## SbPO₅ (Cc, No. 9)
DFT (PBE) results
remark: without LO-TO splitting
maximum zone-center phonon frequency (no LO-TO splitting): 1288 1/cm

## paraelectric LiNbO3 (R-3c), at 16 GPa
DFT (PBE) results
remark: doubtful
harmonic average of the effective mass of holes over crystal directions: 0.789 mₑ

## hexagonal cadmium selenide, biaxially strained by -1.2% in the (0001) plane
DFT (r2SCAN) results
harmonic average of the effective mass of holes over crystal directions: 0.270 mₑ
energy difference ΔE with respect to the unstrained lattice: 2.409 meV atom⁻¹
avg. in-plane stress (+ = tension): -1.007 GPa
lab value: unstrained CdSe (P63mc): hole mass = 0.6 m_e (density-of-states)

## Sr2YSbO6 (Fm-3m)
DFT (PBE) results
conduction-band effective mass: 0.37 mₑ

## Hf₂ZrTiO₈ (C222, No. 21), biaxially strained by +1.2% in the (001) plane
DFT (PBE) results
remark: doubtful
conduction-band effective mass: 0.97 mₑ

## Hf₂VS₆, nanosheet
DFT (LDA) results
magnetic moment per atom: 0.1 μ_B/atom

## L10 MnPd (P4/mmm), +5.4% shear strain between [100] and [001]
DFT (PBE) results
highest spin moment of any atom: 3.798 μB
energy difference ΔE with respect to the unstrained lattice: 12.26 meV atom⁻¹
shear stress σ_s: 4.927 GPa
lab value: unstrained MnPd (CuAuI type, P4/mmm): ordered moment = 4.4 μB (for Mn, 298 K, neutron diffraction)

## HfZr2VTe8 (P3m1)
DFT (PBE) results
average DOS within approximately ±0.4 eV of the Fermi level: 0.470 states/eV per atom
spin polarization near E_F: 36.10 %
highest spin moment of any atom: 1.453 μB

## MgZnO₂ (Cm, No. 8), biaxially strained by +2% in the (010) plane
DFT (LDA) results
calculated lowest direct band-gap energy E_dir: 1.591 eV
lab value: MgZnO2 (alloy, P63mc): band gap = 4.5 eV (film)

## HfZrSn₂S₈ (C2/m, No. 12), +0.5% uniaxial strain parallel to [010]
DFT (r2SCAN) results
calculated electronic band gap: 0.7 eV

## NbSSe, nanosheet
rSCAN results
average DOS within approximately ±0.2 eV of the Fermi level: 0.879 states/eV per atom

## auric oxide (Fdd2, No. 43)
WC results
remark: doubtful: it includes the strain energy of another functional's geometry
heat of formation: -0.1 eV atom⁻¹
lab value: formation enthalpy = -13 kJ/mol

## Ta₂TiC₃ (P-3m1, No. 164), -1.2% uniaxial strain parallel to [0001]
DFT (PBEsol) results
average DOS within approximately ±0.2 eV of the Fermi level: 0.310 states/eV per atom

## HfZr₅N₆ (Pmmm, No. 47), [010]–[100] shear strain: +3.6%
DFT (PBEsol) results
average DOS within approximately ±0.4 eV of the Fermi level: 0.312 states/eV per atom
energy difference ΔE with respect to the unstrained lattice: 6.238 meV atom⁻¹
shear stress σ_s: 4.564 GPa

## GaAlNAs (P3m1)
PW91 results
heat of formation: -0.3 eV atom⁻¹

## SrCdS₂O₈ (Amm2, No. 38)
DFT (PBEsol) results
volume: 13 A^3/atom

## thallium gallium sulfide, nanosheet, using the TlGaSe₂ cell parameters
PET-OMAD-S (machine-learned potential) results
min. optical phonon freq. at Γ (imag. as negative): 45.80 1/cm

## spinel silicon nitride, biaxially strained by -1.5% in the (001) plane
HSE06@PBE results
calculated lowest direct band-gap energy E_dir: 4.692 eV
lab value: unstrained Si3N4 (c (cubic), Fd-3m): band gap = 4.8 eV

## InAlSb2 (P-4m2), on the lattice of GaAlSb2
PET-OMat-S (machine-learned potential) results
incompressibility: 66 GPa

## rhombohedral lanthanum oxyfluoride
HSE06@PBE results
calculated electronic band gap: 6.5 eV

## SnZnO2 (P4mm)
PBE+D3(BJ) results
harmonic average of the effective mass of holes over crystal directions: 0.854 mₑ

## Al₂PSb (R3m, No. 160), biaxially strained by +2% in the (0001) plane
DFT (PBEsol) results
energy difference ΔE with respect to the unstrained lattice: 8.203 meV atom⁻¹
avg. in-plane stress (+ = tension): 2.608 GPa

## Sn₃Ge₅ (Pm, No. 6), at 1 gigapascals
DFT (r2SCAN) results
volume: 27 A^3/atom

## AuHO₂, nanosheet, +1.5% uniaxial strain along the shortest lattice vector
DFT (PBEsol) results
remark: doubtful
IP: 6.4 eV

## high-temperature clinoenstatite (magnesium metasilicate) (C2/c, No. 15), +2% uniaxial strain parallel to [001]
DFT (PBE) results
a: 10.24 Å
b-axis lattice constant: 8.797 Å
lattice constant c: 5.493 Å
ρ_calc: 2.936 g/cc
mean nearest-neighbour (NN) spacing: 1.720 Å
shortest Si nearest-neighbour distance: 1.616 Å
lab value: unstrained MgSiO3 (phase not stated): density = 3.192 g/cm³ (298 K)

## potassium pentaselenide (P2₁2₁2₁, No. 19)
DFT (PBE) results
harmonic average of the effective mass of holes over crystal directions: 1.542 mₑ

## ScNbVMo (Pm, No. 6), +2.25% uniaxial strain parallel to [100]
DFT (PBE) results
remark: doubtful
b-axis lattice constant: 4.378 Å
lattice constant c: 5.519 Å
distance from scandium to the furthest atom in its first coordination sphere: 3.545 Å

## GeSi5C6 (P3m1)
DFT (LDA) results
volume: 10 A^3/atom

## Si3GeSn2 (Imm2), +0.8% uniaxial strain along [001]
DFT (PBEsol) results
volume: 25 A^3/atom

## InGaAlN3 (P3m1)
PET-MAD-S 1.6+D3(BJ) (machine-learned potential) results
VRH shear modulus G: 87.43 GPa
Hill Young's modulus E_H: 225.8 GPa
elastic stiffness coefficient c11: 319.0 GPa
elastic stiffness coefficient c12: 113.5 GPa
elastic stiffness coefficient c13: 92.63 GPa
elastic stiffness coefficient c33: 391.7 GPa

## AgAl₅S₈ (F-43m, No. 216), at 9 gigapascals
optB88-vdW results
conduction-band effective mass: 0.26 mₑ

## Hf₂NbTi₅Si₈ (Pmm2, No. 25), biaxially strained by -1.2% in the (010) plane
DFT (PBEsol) results
volume: 15 A^3/atom